Simulation summary

| Crystal | Symmetry | System | Method | Atomic volume [Å^3/atom] | experiment |
|---|---|---|---|---|---|
| N<sub>3</sub>Nb<sub>2</sub>V | #164 | - | GGA-PBE | 10.1 | - |
| HgPbSe<sub>2</sub> | #187 | - | PET-OMat-S+D3(BJ) (machine-learned potential) | 33.9 | - |
| ordered ZnS<sub>0.25</sub>Se<sub>0.375</sub>Te<sub>0.375</sub> | #25 | - | SevenNet-0 (machine-learned potential) | 22.0 | - |
| D022 niobium trialuminide | - | +3.6% uniaxial strain along [001] | SevenNet-0 (machine-learned potential) | 16.4 | - |
| ordered InP<sub>0.5</sub>Sb<sub>0.5</sub> | #123 | - | WC | 24.1 | - |
| In4PAs2Sb | R3m | - | GFN1-xTB (tight binding) | 29.1 | - |
| PdPt<sub>4</sub> | #12 | - | GGA-PBEsol | 14.9 | - |
| CGe<sub>11</sub> | #156 | +0.8% biaxial strain in the (0001) plane | GFN1-xTB (tight binding) | 22.6 | - |
| PdNiSi2 | P4mm | - | GGA-PBEsol | 12.7 | - |
| C<sub>4</sub>Hf<sub>2</sub>WZr | #12 | -1.5% biaxial strain in the (100) plane | GGA-PBE | 11.7 | - |
| yttrium monoaluminate | #156 | - | GGA-PBE | 12.6 | YAlO3 (P63/mmc): volume 12.34 Å³/atom (diffraction) |
| LiS<sub>2</sub>Sb | #141 | at 4 GPa | GGA-PBEsol | 18.5 | - |